DFT results

ZrAl$_2$Ge (Pmma) was studied in r2SCAN meta-GGA, where its shear modulus equals 55 GPa and its Young's modulus equals 141 GPa.
CaW4Ru45Os6 (P-6m2) was studied in r2SCAN meta-GGA, where its shear modulus equals 184 GPa and its Young's modulus equals 465 GPa.
Within r2SCAN meta-GGA, La15Pt44B16 (P4/mmm) is found to have a shear modulus of 55 GPa and a Young's modulus of 148 GPa.
Within r²SCAN+U, ordered Ba$_{0.25}$Sr$_{2.75}$Fe$_2$O$_6$ (C2/m) is found to have a shear modulus of 58 GPa and a Young's modulus of 150 GPa.
Within r²SCAN+rVV10, In$_2$Te (P-3m1) is found to have a shear modulus of 18 GPa and a Young's modulus of 45 GPa.
Within r2SCAN meta-GGA, Ti$_2$CuAl$_3$ (R-3m) is found to have a shear modulus of 93 GPa and a Young's modulus of 225 GPa.
HfZr$_2$Se$_6$ (P-3m1) was studied in r²SCAN+D4, where its shear modulus equals 22 GPa and its Young's modulus equals 52 GPa.
GaCl2F (Immm) was studied in r2SCAN meta-GGA, where its shear modulus equals 18 GPa and its Young's modulus equals 44 GPa.
Co$_2$IrPt$_2$ (I4/mmm) was studied in r2SCAN meta-GGA, where its shear modulus equals 117 GPa and its Young's modulus equals 304 GPa.
LiBaGa2AlN4 (I4/m) was studied in r²SCAN+rVV10, where its shear modulus equals 83 GPa and its Young's modulus equals 204 GPa.
CoFe$_4$Te$_4$ (I4) was studied in r2SCAN meta-GGA, where its shear modulus equals 24 GPa and its Young's modulus equals 62 GPa.
Na$_{26}$ScNb$_7$O$_{32}$ (P1) was studied in r2SCAN meta-GGA, where its shear modulus equals 37 GPa and its Young's modulus equals 95 GPa.
PbSi$_9$O$_{20}$ (I-4) was studied in r2SCAN meta-GGA, where its shear modulus equals 24 GPa and its Young's modulus equals 55 GPa.
Within DFT (PBEsol), orthorhombic LaYO3 (Pnma) is found to have a shear modulus of 63 GPa and a Young's modulus of 166 GPa.
TiSi2P2SeS (Pnma) was studied in r2SCAN meta-GGA, where its shear modulus equals 23 GPa and its Young's modulus equals 54 GPa.
La$_2$MgTe$_3$Se (Pnma) was studied in r2SCAN meta-GGA, where its shear modulus equals 13 GPa and its Young's modulus equals 35 GPa.
Nb$_3$Cd (P4/nmm) was studied in r2SCAN meta-GGA, where its shear modulus equals 30 GPa and its Young's modulus equals 83 GPa.
Within r2SCAN meta-GGA, Li$_7$Nb$_9$O$_{18}$ (P6$_3$/mmc) is found to have a shear modulus of 89 GPa and a Young's modulus of 222 GPa.
When Sm2O3 (Ia-3) is measured, the Young's modulus is 183 GPa (cubic). When Sm2O3 (C2/m) is measured, the shear modulus is 54.8 GPa (polycrystal, room-temperature moduli extrapolated linearly to zero porosity). cubic samarium oxide was studied in r2SCAN meta-GGA, where its shear modulus equals 58 GPa and its Young's modulus equals 152 GPa.
Within r2SCAN meta-GGA, Zn2NiO4 (Cmmm) is found to have a shear modulus of 47 GPa and a Young's modulus of 128 GPa.
KLa$_7$Pt$_2$Rh$_2$Te$_6$ (P-3m1) was studied in r²SCAN+D4, where its shear modulus equals 19 GPa and its Young's modulus equals 52 GPa.
Sc$_4$Ti$_2$C$_5$ (C2/m) was studied in r2SCAN meta-GGA, where its shear modulus equals 104 GPa and its Young's modulus equals 253 GPa.
Within r2SCAN meta-GGA, CoGaAl$_2$ (Cmcm) is found to have a shear modulus of 71 GPa and a Young's modulus of 177 GPa.
(COS)(CO$_2$)$_7$ (R3) was studied in r²SCAN+rVV10, where its shear modulus equals 4 GPa and its Young's modulus equals 11 GPa.
Sb$_2$SiO$_5$ (C2/c) was studied in r2SCAN meta-GGA, where its shear modulus equals 39 GPa and its Young's modulus equals 98 GPa.
Within r2SCAN meta-GGA, ReOs3Ir3 (Pbcm) is found to have a shear modulus of 228 GPa and a Young's modulus of 576 GPa.
Within r2SCAN meta-GGA, Ni$_8$Zn$_3$GeSi$_{12}$ (F-43m) is found to have a shear modulus of 63 GPa and a Young's modulus of 168 GPa.
Ti3Ga2Sn (Immm) was studied in r2SCAN meta-GGA, where its shear modulus equals 66 GPa and its Young's modulus equals 167 GPa.
BaMgO$_2$ (R-3m) was studied in r2SCAN meta-GGA, where its shear modulus equals 29 GPa and its Young's modulus equals 79 GPa.
Within r2SCAN meta-GGA, Ra$_2$InSb$_2$F (P4$_2$/mcm) is found to have a shear modulus of 18 GPa and a Young's modulus of 45 GPa.
Within r2SCAN meta-GGA, BeWN$_2$ (Pnnm) is found to have a shear modulus of 192 GPa and a Young's modulus of 469 GPa.
Within r2SCAN meta-GGA, InAl$_2$Sb$_3$ (Cmc2$_1$) is found to have a shear modulus of 28 GPa and a Young's modulus of 72 GPa.